When a (110)-oriented film of In2CuAu3 (ca. 8 Å thick, outermost indium exchanged for tin) is calculated with GGA-PBEsol, the work function is 4.6 eV. When the (100) surface of ScAu2 (I4/mmm) (8.8 Å film) is calculated with PW91, the work function is 4.0 eV. When a (110) film of TiNbRu2 (about 9 Å thick) is calculated with GGA-PBEsol, the work function is 4.5 eV. When the (110) face of Ni2PdCo2 (I4mm) (3.5 Å thick) is calculated with LDA, the work function is 5.3 eV. We ran GGA-PBE on a (100)-oriented film of ZnMg (approximately 8 Å in thickness, {11-20}-oriented in the parent hexagonal frame, cadmium in place of the outermost magnesium) and found that its work function is 4.0 eV. When the (001) face of Ti4ZrN5 (Immm) (15.1 Å thick) is calculated with GGA-PBEsol, the work function is 3.1 eV. When the (001) face of YP (Fm-3m) (8.4 Å thick) is calculated with rev-vdW-DF2, the work function is 4.1 eV. We ran LDA on the (100) face of NbTaN2 (Imm2) (8.7 Å thick) and found that its work function is 4.8 eV. We ran GGA-PBE on the (001) face of Mo (4.7 Å thick) and found that its work function is 4.1 eV. In experiments on it, the work function is 4.53 eV (bcc, single crystal, (001) face). We ran PW91 on the (010) surface of TiPdSi2 (P21/m) (3.5 Å film) and found that its work function is 4.4 eV. When the (11-20) face of WC-type NbN (11.8 Å thick) is calculated with r²SCAN, the work function is 4.2 eV. As measured, NbN (phase not stated) has a work function of 3.92 eV. We ran MS2 on a sheet of 2H-WSSe (P63mc) (4 layers) (remark: doubtful) and found that its work function is 3.4 eV. We ran GGA-PBEsol on the (101) face of ThCr2Si2-type Ni2BaAs2 (11.5 Å thick) and found that its work function is 4.2 eV. When the (110) surface of fluorite-type CoSi2 (Fm-3m) (5.6 Å film) is calculated with r²SCAN, the work function is 5.0 eV. Experimentally, CoSi2 (Fm-3m) has a work function of 4.77 eV (photoemission in ultrahigh vacuum). When a (11-20)-oriented film of Ti (≈9-Å-thick layer) is calculated with GGA-PBEsol, the work function is 3.3 eV. When the (010) face of WNb2CN2 (Amm2) (8.8 Å thick) is calculated with r²SCAN, the work function is 4.3 eV. We ran GGA-PBEsol on the (100) face of BiLa2 (I4/mmm) (4.6 Å thick) and found that its work function is 2.8 eV. We ran GGA-PBE on the (001) face of Ru2Sb2TeS (P2_1) (6.0 Å thick) and found that its work function is 4.0 eV. When the (100) face of Al2CuAg (Imm2) (8.7 Å thick) is calculated with GGA-PBE, the work function is 4.1 eV. We ran GGA-PBE on the (100) face of GaNi2As (Pmn2_1) (6.9 Å thick) and found that its work function is 4.6 eV. When the (0001) face of VGe2 (P6_222) (4.4 Å thick) is calculated with GGA-PBEsol, the work function is 4.4 eV. We ran GGA-PBEsol on the (001) face of eta-Sn4Au (Ccce) (9.8 Å thick) and found that its work function is 4.4 eV. When the (0001) face of hcp Ir (20.0 Å thick) is calculated with vdW-DF-C09, the work function is 5.3 eV. Experimentally, Ir (fcc, Fm-3m) has a work function of 5.27 eV. When a two-dimensional (2D) nanosheet of VSeTe (P-3m1) (number of layers: 3) is calculated with PBE+D3(BJ) (remark: doubtful), the work function is 5.3 eV. When a neutral Se vacancy in a sheet of Sn2SeS3 (36 atoms/cell) is calculated with GGA-PBEsol (remark: doubtful: the cell's symmetry or starting geometry may have kept it from a lower structure), the work function is 5.0 eV. We ran GGA-PBEsol on the (001) surface of CrB-type NbB (Cmcm) (9.5 Å film) and found that its work function is 3.5 eV. As measured, NbB (Cmcm) has a work function of 3.58 eV (extrapolated to 0 K from linear high-temperature dependence). When a (100) film of CoAl6 (about 9 Å thick ({310} on the underlying cubic axes), with Cu for the outermost Al) is calculated with GGA-PBE, the work function is 4.5 eV. When the (110) face of CdNa2Si (F-43m) (7.4 Å thick) is calculated with GGA-PBE, the work function is 2.6 eV. We ran GGA-PBE on the (110) face of TaTiC2 (P4/mmm) (11.0 Å thick) and found that its work function is 3.7 eV. We ran GGA-PBEsol on the (110) face of tetragonal GdC2 (7.8 Å thick) (remark: not the ground state) and found that its work function is 2.8 eV. When the (100) face of Cr3B4 (Immm) (4.4 Å thick) is calculated with r2SCAN+rVV10 (remark: doubtful), the work function is 4.9 eV. When Cr3B4 (Immm) is measured, the work function is 3.1 eV (thermionic emission). When the (001) surface of tetragonal WSi2 (I4/mmm) (15.7 Å film) is calculated with GGA-PBEsol, the work function is 4.6 eV. Measurements on WSi2 (I4/mmm) find a work function of 4.7 eV (300 K).